| Crystal | Symmetry | Case | Theory | Remark | Result | expt. |
|---|---|---|---|---|---|---|
| In$_2$GaAsSb$_2$ | P-4m2 | - | DFT (PBEsol) | without LO-TO splitting | highest-frequency Γ mode without LO–TO splitting 214 cm-1 | - |
| LiHSe | Cc | - | LAK | - | calculated band gap 3.40 eV | - |
| B19 VPt | - | +4.5% uniaxial strain along [001], other dimensions held | PET-OMAD-S (machine-learned potential) | - | ΔE vs. the undeformed cell 32.41 meV per atom; uniaxial stress σ (positive in tension) 15.63 GPa | - |
| TaW$_2$Ga | P4/mmm | - | r2SCAN meta-GGA | - | ab-plane ρ × λ 14.96 10⁻¹⁶ Ω m²; ρλ along the c-axis 7.607 10⁻¹⁶ Ω m² | - |
| Hf4Nb4InSn | Cmmm | - | DFT (PBEsol) | without LO-TO splitting | highest-frequency Γ mode without LO–TO splitting 222 cm-1 | - |
| La$_2$Co$_4$Ge$_3$As | Amm2 | on the lattice of La2Co4Sb3As | DFT (PBEsol) | - | net magnetic moment μ 0.29 Bohr magnetons per atom | - |
| Pd2AuSn | Fm-3m | - | AM05 | - | D(E) averaged from about 0.2 eV below to about 0.2 eV above E$_F$ 0.404 states/eV per atom; average v$_F$ 9.082 10⁵ m/s | - |
| Sr$_3$CaMg$_2$ | P4/mmm | - | DFT (PBEsol) | - | calculated band gap 0.00 eV | - |
| Bi$_2$Te$_3$ | R3m | - | rVV10 | - | ΔH$_f$ -0.21 eV per atom | Bi2Te3 (R-3m): formation enthalpy = -79.21 kJ/mol, or -0.1642 eV/atom (powder, 298 K, EMF of concentration cells) |
| MoNi5 | P-62m | - | DFT (PBEsol) | - | lowest q = 0 optical phonon frequency ν$_{opt}$ (minus sign if imaginary) 151.3 cm-1 | - |
| AgCaCoH$_6$ | F-43m | - | DFT-LDA | without LO-TO splitting | highest-frequency Γ mode without LO–TO splitting 1865 cm-1 | - |
| InGaSSe | P3m1 | +1.5% biaxial strain in the (0001) plane | DFT-LDA | - | average volume per atom 24.3 Å³ per atom | - |